compound & space group & case & method & remark & cell volume per atom [Å^3/atom] & experimental value \\
\hline
Nb3Ru & No. 123 & - & mBEEF & - & 16.5 & - \\
Ta4GeP3 & C2 & - & OFR2 & - & 16.1 & - \\
Cd2Zn3S5 & No. 119 & - & r²SCAN & - & 21.7 & - \\
In2SeS & Cm & - & PET-OMat-S+D3(BJ) (machine-learned potential) & doubtful: it relaxed to a cell whose proportions differ from the given one's by over 8% & 24.1 & - \\
Sr3GeO5 & No. 215 & P = 20 GPa & HSE & - & 14.2 & - \\
RbCd3ZnPAs2 & No. 25 & - & HSE & - & 25.8 & - \\
CsRbNaAlH6 & F-43m & +1% biaxial strain in the (001) plane & SCAN & - & 15.0 & - \\
ZrTiV2S8 & No. 12 & - & r2SCAN+D3(BJ) & - & 19.1 & - \\
HfNbSnS6 & No. 146 & - & vdW-DF3-opt1 & - & 21.8 & - \\
ZrV2 & No. 139 & - & GGA-PBEsol & - & 16.0 & ZrV2 (Fd-3m): volume = 17.09 Å³/atom (diffraction) \\
Nb4Mn & No. 87 & +3% biaxial strain parallel to (001) & r2SCAN+rVV10 & - & 16.9 & - \\
B5Al3P5As3 & No. 156 & - & r²SCAN & - & 15.6 & - \\